Simulation summary

Within HSE06@PBE, ordered Mg0.5Zn0.5O [#46] (+1.5% uniaxial strain along [010]) is found to have a calculated band gap of 3.55 eV. When Mg0.5Zn0.5O (alloy) is measured, the band gap is 4.5 eV (film, metastable solid solution).
Within PW91, CaF2-type PtAl2 is found to have a volume of 17.6 Å³ per atom. Measurements on it find a volume of 17.20 Å³/atom (diffraction).
Within GGA-PBEsol, As2 In3 Sb1 [#156] (+1.2% shear strain between [1-100] and [0001]) is found to have a mean distance to the nearest neighbour of 2.678 Å, a shortest distance from As to its first shell of neighbours of 2.632 Å and a longest distance from As to its first shell of neighbours of 2.676 Å.
Within LDA, Al3 As2 N1 [#156] is found to have a volume of 17.9 Å³ per atom.
C1 In2 S1 [#156] (+2% biaxial strain in the (0001) plane) was studied in MACE-MPA-0 (machine-learned potential), where its volume equals 21.7 Å³ per atom.
Within GGA-PBE, Al2 Co1 Cu1 [#123] (at 6 GPa) (remark: doubtful) is found to have a largest spin moment on one atom of 0.328 μB.
Cr2 N5 Ti2 Zr1 [#160] (+3% uniaxial strain along [0001]) was studied in PET-OMat-S (machine-learned potential), where its volume equals 9.9 Å³ per atom.
Ge1 O6 Si2 [#5] (+1.5% shear strain between [010] and [100]) was studied in r²SCAN (remark: doubtful: it includes the strain energy of another functional's geometry), where its energy relative to the unstrained cell equals 0.272 meV/atom.
Mo2RuCoSi2 [Pmmm] (+1.2% biaxial strain in the (001) plane) was studied in GGA-PBE, where its volume equals 15.6 Å³ per atom.
C1 N2 Ti3 [#11] (-1% biaxial strain in the (001) plane) was studied in GGA-PBE, where its longest distance from Ti to its first shell of neighbours equals 2.148 Å and its strain normal to the (001) plane equals 0.586 %.
Bi1 In1 [#194] was studied in SevenNet-0 (machine-learned potential), where its volume equals 31.9 Å³ per atom. Measurements on Bi1 In1 (P4/nmm) find a volume of 29.88 Å³/atom (diffraction).
Within PBE+U, Cr1 Fe1 Lu2 O6 [#14] is found to have a volume of 11.0 Å³ per atom.
Within LDA, H1 Li1 O1 [#129] is found to have a mean electron mass of 0.68 electron masses.
Within LDA, ordered Si0.5Ge0.5 [#186] (-1.5% biaxial strain in the (0001) plane) is found to have a calculated band gap of 0.29 eV. Experiment gives Si0.5Ge0.5 (alloy, amorphous) an optical gap of 1.43 eV (film, hydrogenated a-Si,Ge:H, about 50 at.% Ge, magnetron sputtered, Tauc plot).
Within rVV10, Al1 Bi1 Rh4 Zr2 [#166] is found to have a density of states within about 0.2 eV of the Fermi level of 0.452 states/eV per atom.
Within MACE-MPA-0+D3(BJ) (machine-learned potential), Al1 O4 Ta1 [#12] is found to have a volume of 12.0 Å³ per atom. Experimentally, Al1 O4 Ta1 (C2/m) has a volume of 11.73 Å³/atom (diffraction).
Within GGA-PBEsol, Te2 Zr1 [#164] (remark: doubtful) is found to have a mean Fermi velocity of 5.397 10⁵ m/s.
A 2D sheet of ordered Sn0.5Ge0.5S0.5Se1.5 was studied in GGA-PBEsol (remark: doubtful), where its ionization potential equals 5.94 eV.
Within GGA-PBEsol, In1 Sn1 [#194] (+0.5% biaxial strain in the (11-20) plane) is found to have a lattice constant a of 4.406 Å, a lattice constant c of 6.756 Å, a density of 6.873 g/cm³, a mean distance to the nearest neighbour of 3.046 Å, a shortest distance from Sn to its first shell of neighbours of 3.046 Å and a longest distance from Sn to its first shell of neighbours of 3.047 Å.
Within GGA-PBE, Cu1 Mn2 S4 Sc1 [#123] is found to have a net moment of 0.32 μB per atom.
N1 Sc1 [#194] (+1.5% biaxial strain in the (0001) plane) was studied in GW (G0W0@PBE), where its calculated smallest direct gap equals 2.167 eV. Experiment gives unstrained N1 Sc1 (rock-salt, Fm-3m) a smallest direct gap of 2.1 eV.
La1 Mo1 Na1 O5 [#129] (at 3 GPa) was studied in HSE06@PBE, where its calculated smallest direct gap equals 4.980 eV.
Within HSE, a 2D sheet of Br3 V1 is found to have an ionization potential of 7.20 eV.
Within LDA, Cr2 Mo1 Si6 [#21] (remark: doubtful: it includes the strain energy of another functional's geometry) is found to have an energy of formation of -0.45 eV per atom.
Within r²SCAN, C1 Hf2 N1 Ti4 [#164] is found to have a calculated band gap of 0.00 eV.
Within rigid-ion Morse (force field), ordered Ge0.5Si0.5O2 [#14] is found to have a volume of 8.9 Å³ per atom.
Within PET-OMat-S (machine-learned potential), wurtzite GaN [#186] (-0.75% biaxial strain in the (0001) plane) is found to have a lowest optical phonon at the zone centre (negative if imaginary) of 143.0 cm⁻¹.
WMo3 [P-1] was studied in PET-OMat-S (machine-learned potential), where its volume equals 15.9 Å³ per atom.
Within MACE-MPA-0 (machine-learned potential), Co2PI [R-3m] is found to have a shear modulus (Hill average) of 36.97 GPa, a Young's modulus (Hill average) of 96.64 GPa, an elastic constant C11 of 192.3 GPa, an elastic constant C12 of 89.97 GPa, an elastic constant C13 of 34.38 GPa and an elastic constant C33 of 105.6 GPa.
Within GGA-PBEsol, TaRuIrCo [Pmmm] (-0.8% uniaxial strain along [100]) is found to have a density of states within about 0.2 eV of the Fermi level of 0.892 states/eV per atom, a mean Fermi velocity of 3.797 10⁵ m/s, an energy relative to the unstrained cell of 0.733 meV/atom and a uniaxial stress, positive in tension of -1.986 GPa.
Within PET-OMat-S (machine-learned potential), L12 NbRu3 [Pm-3m] is found to have a shear modulus (Hill average) of 114.8 GPa, a Young's modulus (Hill average) of 298.5 GPa, an elastic constant C11 of 347.6 GPa, an elastic constant C12 of 200.5 GPa, an elastic constant C44 of 154.7 GPa and a Poisson's ratio (Hill average) of 0.301.
Within MACE-MPA-0 (machine-learned potential), Al1 Ni6 Ru1 [#123] is found to have an energy of formation of -0.15 eV per atom.